DFT results

DFT (r2SCAN) run on Mo₃W₂Nb₄ in P3̄m1 finished: energy of formation = -0.09 eV per atom
HSEsol run on Cu₃Er₂CsSe₅ in Cmcm (remark: 4f moments left out) finished: net moment = 0.00 μB per atom
r²SCAN+rVV10 run on AlHf₄C₂ in Cmcm finished: volume = 15.8 Å³ per atom
r²SCAN+rVV10 run on MoW₃S₈ in P6̄m2 finished: bulk modulus = 60 GPa
DFT (r2SCAN) run on Rb₄TeO₅(101) slab in I4 (remark: may be polar) finished: surface energy = 0.43 J/m²
DFT (r2SCAN) run on C16 NiZr₂(112) slab, spin-restricted finished: work function = 3.60 eV
hybrid DFT (HSE06) run on YLaTe₃ in Cmcm finished: computed band gap = 0.61 eV
r²SCAN+rVV10 run on ZrBi₆O₁₂(213̄1) slab in R3̄ finished: surface energy = 0.47 J/m²
r²SCAN+U run on La4Ni3O8 in I4/mmm finished: volume = 13.9 Å³ per atom [observed: volume 13.72 Å³/atom (diffraction)]
DFT (r2SCAN) run on Y12Ni6Zn in Im-3 finished: energy of formation = -0.27 eV per atom
DFT (r2SCAN) run on Sc₂GeSe in R3̄m finished: computed band gap = 0.00 eV
r²SCAN+rVV10 run on Ba2Rh2Sn in Immm finished: net moment = 0.00 μB per atom